We ran PBEsol on ordered Pt₃Si₀.₅Ge₀.₅ (space group Cm) and found that its volume is 14.8 Å³/atom.
We ran r2SCAN on a neutral selenium vacancy (next to 3 Pb and 3 Sn) in Pb₃S₄Se₂Sn₃ (space group P3m1) (36-atom supercell) and found that its mean outward shift of the defect site's first shell of neighbours is -0.200 Å.
When a (010)-oriented LuO₄W surface (space group P2/c) (film thickness 5.5 Å) is calculated with r2SCAN, the work function is 3.55 eV.
When KNaGdTaO5 (space group P4/nmm) is calculated with HISS, the calculated band gap is 5.57 eV.
When HfZn₃Zr₂ (space group P4/mmm) is calculated with HSE06, the density of states within about 0.2 eV of the Fermi level is 0.183 states/eV per atom.
When MoAs2 (space group C2/m) is calculated with r2SCAN, the volume is 17.0 Å³/atom. Measurements on MoAs2 (C2) find a volume of 16.77 Å³/atom (diffraction).
When a 2D slab of platinum(IV) sulfide (PtS₂) (space group R3̄m) (1L nanosheet) is calculated with HSE06+D3, the electron effective mass is 0.36 m_e.
When CsO₂Tl (space group C2/m) is calculated with r2SCAN, the volume is 18.4 Å³/atom.
When the (11-20) surface of VHfNbC3 (space group P3m1) (6.2 Å film) is calculated with PBEsol, the work function is 3.86 eV.
When a (001)-oriented Ba₄Bi₂S surface (space group C2/m) (film thickness 8.4 Å) is calculated with PET-OMat-S+D3(BJ) (machine-learned potential), the surface energy is 0.47 J/m2.
When a neutral nickel vacancy (12-fold site) in LaNi₆Si₄ (space group P6̄m2) (33-atom supercell) is calculated with HISS, the density of states within about 0.4 eV of the Fermi level is 0.404 states/eV per atom.
We ran PBEsol on aluminium niobate (AlNbO₄) (space group P2/c) and found that its bulk modulus is 209 GPa.
We ran HSE06+D3(BJ) on a 2D slab of AgS₂ (space group Fmmm) (1L nanosheet) and found that its calculated band gap is 0.95 eV.
When a neutral Sn vacancy (site 2 of 6) in Sn6GeSi5 (space group Pm) (24-atom cell) is calculated with HSE12, the density of states within about 0.4 eV of the Fermi level is 0.142 states/eV per atom.
We ran MACE-MPA-0 (machine-learned potential) on Cu substituting for Ni in ScNi2Al3 (space group P63/mmc) (1 in 16) and found that its substitution energy is 0.67 eV.
We ran vdW-DF-cx on the (110) surface of VRuIrGa (space group F-43m) (4.2 Å film) (remark: doubtful: it includes the strain energy of another functional's geometry) and found that its surface energy is 2.31 J/m2.